Calculated properties

Task: estimate the PBEsol result for GaScO3 (space group R3c).
Answer: volumetric mass density 5.087 g cm⁻³, mean nearest-neighbor separation 1.960 Å, a-axis length 5.172 Å, c 13.75 Å and avg. NN distance at the Sc site (6 neighbors) 2.114 Å

Task: estimate the PBEsol result for the Ni-Ru compound NiRu (space group P4/mmm, #123).
Answer: average volume per atom 12 A^3/atom

Q: What does PBEsol give for SnSrRb2IBr5 (space group Pmmm, #47)?
A: The directionally averaged hole effective mass (harmonic mean) is 0.174 m₀.

Q: What does PBEsol give for FeBiLaScO6 (space group R3, #146) (-1.5% uniaxial strain along [0001]) (remark: not the ground state)?
A: The average volume per atom is 13 A^3/atom.

Task: estimate the LAK result for SrAl2Si2 (space group P-3m1) (at 1.5 GPa).
Answer: average volume per atom 22 A^3/atom

Q: What does SCAN give for Ge2Si (space group C2/m) (+0.5% biaxial strain in the (001) plane)?
A: The theoretical direct gap Eg,dir is 1.273 eV.

Task: estimate the GLLB-SC result for Sr2PbTiO6 (space group P4mm) (+1% uniaxial strain along [100]).
Answer: directionally averaged hole effective mass (harmonic mean) 1.968 m₀

Q: What does PBE give for an ultrathin sheet of InSbTe3 (+1.5% biaxial strain in its plane)?
A: The theoretical direct gap Eg,dir is 1.014 eV.

Q: What does PET-OMAD-S+D3(BJ) (machine-learned potential) give for ScCu2InO4 (space group C2/m) (-1.5% uniaxial strain along [001])?
A: The average volume per atom is 13 A^3/atom.

Experiment gives Sc (P63/mmc) a volume of 24.81 Å³/atom (diffraction).
Task: estimate the LDA result for hcp Sc (space group P63/mmc).
Answer: average volume per atom 22 A^3/atom

Task: estimate the LDA result for an ultrathin sheet of ZrTe2 (zirconium telluride) (-0.5% uniaxial strain along a shortest lattice vector).
Answer: electron work function 5.1 eV

Task: estimate the PET-OMat-S (machine-learned potential) result for the Ru-Cu compound RuCu (space group P-6m2, #187).
Answer: average volume per atom 13 A^3/atom